Calculated properties

According to MACE-MPA-0 (machine-learned potential), Ge5Sn (I-4m2, #119) has a mean atomic volume of 25.2 Å³/atom.
According to r2SCAN, yttrium(III) oxide (Y2O3) (Pbcn, #60) has a mean atomic volume of 14.1 Å³/atom. In the lab, Y2O3 (Ia-3) shows a volume of 14.87 Å³/atom (diffraction).
According to PET-OMat-S (machine-learned potential), TaAsO5 (C2/c, #15) has a mean atomic volume of 14.5 Å³/atom.
According to PBEsol, InAlAsSb (R3m, #160) has a mean atomic volume of 28.5 Å³/atom.
At the PET-OMat-S (machine-learned potential) level, InGaAsP (Pmc21, #26) shows a mean atomic volume of 25.0 Å³/atom.
At the PET-OMAD-S (machine-learned potential) level, face-centered cubic gold shows a mean atomic volume of 16.9 Å³/atom. Experimentally, it has a volume of 16.88 Å³/atom (293 K, diffraction).
According to MACE-MPA-0 (machine-learned potential), HfNiSi2 (Pmn21, #31) has a mean atomic volume of 14.0 Å³/atom.
According to PBE, Sn3SeTe2 (P-3m1) has a mean atomic volume of 31.1 Å³/atom.
According to rev-vdW-DF2, GST-124 (GeSb2Te4) (R3m, #160) has a mean atomic volume of 31.2 Å³/atom.
According to PBEsol, BaSrHfZrO6 (Pmmm, #47) has a mean atomic volume of 14.2 Å³/atom.
At the PBE level, MgCdO2 (P4/mmm, #123) shows a mean atomic volume of 12.1 Å³/atom.
According to PET-MAD-S 1.6 (machine-learned potential), Ga2AlPAs2 (Imm2) has a mean atomic volume of 22.0 Å³/atom.
At the LDA level, HfZrCl8 (P2, #3) shows a mean atomic volume of 24.5 Å³/atom.
According to PBE, Y4Sc2AlInN8 (P1, #1) has a mean atomic volume of 13.3 Å³/atom.
According to PET-OMAD-S (machine-learned potential), CdAl5 (P2/m, #10) has a mean atomic volume of 17.2 Å³/atom.
According to MACE-MPA-0 (machine-learned potential), Pb4TeSSe2 (I4/mmm, #139) has a mean atomic volume of 31.0 Å³/atom.
At the EAM (force field) level, Ta2WMo2 (C2/m) shows a mean atomic volume of 16.5 Å³/atom.
According to Stillinger-Weber (force field), ZnCd3S4 (P-43m, #215) has a mean atomic volume of 23.5 Å³/atom.
At the MACE-MPA-0 (machine-learned potential) level, Zr2SnGeO8 (I-42m) shows a mean atomic volume of 11.3 Å³/atom.
According to PET-OMat-S (machine-learned potential), CuNi (P4/mmm) has a mean atomic volume of 11.2 Å³/atom.
According to PBEsol, HfZrTi4V2Si8 (Cmmm, #65) has a mean atomic volume of 14.5 Å³/atom.
At the LDA level, K3Au3Sb2 (R-3m) shows a mean atomic volume of 27.1 Å³/atom. Experimentally, it has a volume of 29.83 Å³/atom (diffraction).
At the PBEsol level, InGaAl2S6 (Cm, #8) shows a mean atomic volume of 19.9 Å³/atom.
At the PBEsol level, Cu3Ru (Pm-3m) shows a mean atomic volume of 12.0 Å³/atom.